Relaxed structures from a DFT study of interstitial Li in CaF2 (Fm-3m)

They can include metastable forms and reference structures, such as a clean host or a free molecule. Learned potentials proposed many of the starting structures, and made any amorphous part.

A periodic cell (Ca20F40Li, atomic moments summing to 0.3 μB), relaxed in r2SCAN with forces of up to 0.21 eV/Å left:
61
Lattice="-2.7192 5.4383 8.1575 8.1575 5.4383 2.7192 -8.1575 5.4383 -2.7192" pbc="T T T"
F -4.126 4.051 -1.28
F -6.821 6.793 -1.322
F -4.078 6.834 -1.326
Ca -2.605 2.721 0.046
Ca -5.449 5.581 0.021
Ca -2.712 8.165 0.029
Ca -0.018 5.486 0.061
Ca -0.01 10.835 0.078
F -4.195 3.968 1.296
F 1.38 6.805 1.349
F 1.337 4.046 1.396
F -1.386 4.102 1.414
F 4.092 4.092 1.386
F -4.089 6.795 1.407
F -1.391 6.814 1.401
F -6.809 6.873 1.415
F -4.092 9.496 1.396
F -1.378 9.531 1.401
F 3.979 6.913 1.479
F 1.439 9.406 1.479
Ca 2.724 5.322 2.713
Ca -2.788 5.404 2.733
Li 2.764 8.168 2.719
Ca -2.776 10.929 2.743
Ca -0.019 2.743 2.791
Ca -5.452 8.182 2.785
Ca -0.123 8.18 2.873
F 1.599 6.959 3.848
F -1.463 6.707 4.035
F 1.419 9.629 4.027
F -1.384 4.085 4.124
F 1.332 4.175 4.137
F -4.1 6.819 4.125
F 4.09 6.82 4.064
F 6.818 6.81 4.13
F -9.539 9.538 4.109
F -6.823 9.525 4.109
F -4.108 9.531 4.126
F -1.478 9.604 4.058
F -1.375 12.248 4.103
F -4.113 12.256 4.116
Ca -2.738 13.602 5.45
Ca -0.029 5.573 5.472
Ca -2.632 8.162 5.476
Ca -5.435 10.845 5.511
Ca -0.022 10.788 5.458
Ca 2.565 8.18 5.581
F -4.072 9.515 6.845
F 4.042 9.537 6.822
F -4.088 12.242 6.836
F -1.382 12.245 6.783
F 1.351 12.237 6.84
F -1.457 6.737 6.907
F 1.404 6.705 6.914
F -4.091 6.79 6.855
F -1.436 9.596 6.9
F 1.388 9.614 6.927
Ca -0.028 8.159 8.078
Ca -0.032 13.596 8.06
Ca 2.726 10.925 8.223
F 4.075 9.519 9.55

A periodic cell (Ca39F78Li, atomic moments summing to 0.2 μB), relaxed in r2SCAN:
118
Lattice="-8.1575 5.4383 8.1575 -8.1575 -8.1575 5.4383 8.1575 5.4383 8.1575" pbc="T T T"
Ca -0.003 0.002 0.002
F -1.364 -1.356 1.364
Ca -2.716 -0.001 2.717
F -4.074 -4.077 4.077
F -4.075 -1.355 4.076
F -1.363 -1.357 4.081
F -4.145 1.429 4.144
F -1.362 1.352 4.07
F 1.358 1.363 4.076
Ca -5.439 -5.418 5.445
Ca -2.711 -2.724 5.442
Ca -5.44 -0.111 5.441
Ca 0.012 -0.011 5.437
Li -5.438 2.745 5.437
Ca -2.593 2.718 5.436
Ca 2.72 2.719 5.438
F -6.732 1.428 6.736
F -4.142 1.427 6.737
F -6.731 4.015 6.731
F -4.145 4.014 6.725
F -6.795 -6.794 6.791
F -6.796 -4.067 6.797
F -4.082 -4.066 6.8
F -6.808 -1.353 6.81
F -4.072 -1.351 6.807
F -1.358 -1.361 6.801
F -1.357 1.351 6.802
F 1.356 1.359 6.796
F -1.363 4.085 6.808
F 1.358 4.077 6.797
F 4.082 4.076 6.8
Ca -8.146 -5.438 8.145
Ca 2.719 5.421 8.149
Ca -5.438 -2.725 8.174
Ca -8.162 -0.002 8.161
Ca -2.715 -0.001 8.159
Ca 0.012 2.719 8.169
Ca -5.437 2.718 8.283
F -9.515 -4.07 9.508
F -6.802 -4.078 9.52
F -4.073 -4.077 9.519
F -9.517 -1.358 9.517
F -6.794 -1.352 9.52
F -4.083 -1.352 9.521
F -1.362 -1.356 9.513
F 1.362 1.349 9.513
F -9.513 1.364 9.515
F -6.807 1.353 9.52
F -4.069 1.355 9.517
F -1.363 1.363 9.516
F -6.804 4.09 9.511
F -4.072 4.091 9.513
F -1.355 4.082 9.517
F 1.361 4.075 9.525
F 4.077 4.077 9.524
Ca -8.147 -2.708 10.877
Ca -2.73 -2.707 10.877
Ca -10.867 0.009 10.873
Ca -5.438 -0.006 10.896
Ca -0.01 0.009 10.872
Ca -8.169 2.724 10.885
Ca -2.707 2.724 10.885
Ca 2.719 2.703 10.87
Ca -0.004 5.438 10.874
Ca -5.438 5.456 10.883
F -12.231 -1.36 12.243
F -9.52 -1.361 12.231
F -6.799 -1.362 12.246
F -4.078 -1.361 12.244
F -1.357 -1.361 12.233
F -9.52 1.361 12.238
F -6.802 1.361 12.236
F -4.075 1.359 12.237
F -1.357 1.361 12.235
F 1.354 1.361 12.236
F -6.797 4.082 12.227
F -4.077 4.081 12.226
F -1.357 4.081 12.241
F 1.355 4.083 12.229
F -4.076 6.801 12.236
F -1.358 6.792 12.226
F 1.418 6.861 12.301
Ca -10.873 -2.717 13.598
Ca -8.17 -0.003 13.587
Ca -2.707 -0.003 13.587
Ca -5.438 2.726 13.577
Ca -0.009 2.713 13.599
Ca -2.729 5.427 13.595
Ca -0.126 8.156 13.597
F -12.238 -1.354 14.945
F -9.523 -1.361 14.954
F -6.806 -1.37 14.956
F -4.072 -1.37 14.96
F -1.354 -1.362 14.951
F -9.516 1.358 14.955
F -6.809 1.366 14.958
F -4.07 1.366 14.954
F -1.364 1.356 14.958
F -6.795 4.072 14.95
F -4.082 4.071 14.953
F -1.359 4.077 14.957
F -4.072 6.796 14.952
F -1.36 6.789 14.965
F -1.357 9.524 14.964
Ca -5.44 -0.001 16.189
Ca -10.889 0.002 16.303
Ca -8.163 2.723 16.311
Ca -2.715 2.721 16.312
Ca -5.438 5.447 16.297
Ca -2.73 8.158 16.328
F -6.726 1.29 17.743
F -4.144 1.296 17.737
F -9.515 1.369 17.668
F -6.808 4.073 17.663
F -4.07 4.077 17.661
F -4.081 6.789 17.674
Ca -5.438 2.843 19.031
F -6.804 4.08 20.397

A periodic cell (Ca39F78Li, atomic moments summing to 0.3 μB), relaxed in r2SCAN:
118
Lattice="-8.1575 5.4383 8.1575 -8.1575 -8.1575 5.4383 8.1575 5.4383 8.1575" pbc="T T T"
F -1.359 -1.353 1.353
Ca -2.697 -0.013 2.713
F -4.091 -4.089 4.075
F -4.079 -1.376 4.088
F -1.359 -1.36 4.077
F -1.363 1.348 4.08
F -4.077 1.354 4.07
F 1.355 1.387 4.076
Ca -5.46 -0.013 5.309
Ca -5.437 -5.463 5.416
Ca -2.728 -2.713 5.443
Ca 0.009 -0.011 5.418
Ca -2.711 2.716 5.43
Ca 2.706 2.721 5.445
F -6.762 -1.358 6.75
F -6.806 -6.793 6.8
F -6.8 -4.103 6.784
F -4.062 -4.091 6.776
F -1.366 -1.375 6.792
F -4.119 1.306 6.835
F 1.357 1.346 6.794
F -1.354 1.353 6.788
F -6.811 4.065 6.783
F -4.074 4.076 6.777
F -1.367 4.064 6.795
F 1.356 4.065 6.791
F 4.07 4.087 6.789
F -4.163 -1.269 6.88
F -6.707 1.254 6.866
Ca -5.417 -2.852 8.126
Li -5.391 -0.003 8.137
Ca 0.009 2.731 8.14
Ca -5.438 2.841 8.144
Ca -8.173 -5.432 8.162
Ca -2.589 -0.013 8.17
Ca -2.728 5.422 8.169
Ca 2.73 5.412 8.184
Ca 8.144 5.44 8.165
Ca -8.27 0.002 8.262
F -6.544 -1.226 9.258
F -4.153 1.251 9.418
F -6.703 1.422 9.418
F -9.524 -4.1 9.516
F -4.072 -4.101 9.511
F -6.813 -4.02 9.523
F -9.592 -1.457 9.455
F -4.042 -1.35 9.472
F -1.321 -1.375 9.52
F 1.343 1.347 9.509
F -9.604 1.428 9.466
F -1.363 1.36 9.525
F -6.804 4.103 9.516
F -4.081 4.054 9.534
F -1.371 4.057 9.513
F 1.358 4.06 9.512
F 4.082 4.066 9.533
Ca -0.017 5.428 10.85
Ca -2.724 -2.712 10.869
Ca -8.179 -2.634 10.89
Ca -10.809 -0.011 10.882
Ca 0.012 -0.009 10.888
Ca -8.162 2.629 10.873
Ca -2.731 2.699 10.88
Ca 2.72 2.682 10.865
Ca -5.452 5.446 10.889
Ca -5.554 0.005 10.989
F -12.252 -1.377 12.236
F -4.077 -1.363 12.233
F -1.363 -1.361 12.233
F 1.353 1.348 12.24
F -4.078 1.365 12.218
F -1.36 1.354 12.229
F -6.796 4.095 12.232
F -4.074 4.083 12.234
F -1.37 4.066 12.225
F 1.349 4.064 12.191
F -4.083 6.796 12.238
F -1.355 6.785 12.236
F 1.34 6.798 12.24
F -6.745 -1.453 12.311
F -9.585 -1.422 12.298
F -9.583 1.411 12.296
F -6.754 1.436 12.317
Ca -8.171 -0.005 13.52
Ca -2.725 -0.009 13.582
Ca -5.429 2.747 13.614
Ca -0.005 2.724 13.592
Ca -2.715 5.436 13.595
Ca -0.008 8.145 13.604
F -4.087 1.345 14.933
F -1.365 1.353 14.944
F -1.36 4.073 14.945
F -4.08 6.8 14.945
F -1.347 6.803 14.949
F -1.364 9.524 14.947
F -12.244 -1.372 14.957
F -9.526 -1.373 14.962
F -6.803 -1.371 14.967
F -4.073 -1.372 14.96
F -1.362 -1.354 14.953
F -9.52 1.353 14.964
F -6.798 1.353 14.964
F -6.807 4.077 14.96
F -4.075 4.083 14.959
Ca -10.857 -0.021 16.312
Ca -5.452 -0.006 16.291
Ca -8.145 2.685 16.31
Ca -2.744 2.684 16.296
Ca -5.433 5.433 16.32
Ca -2.743 8.176 16.294
F -9.517 1.345 17.683
F -6.798 1.342 17.679
F -4.093 1.335 17.665
F -6.798 4.07 17.671
F -4.085 4.067 17.667
F -4.098 6.788 17.667
Ca -5.434 2.727 19.009
F -6.802 4.058 20.389
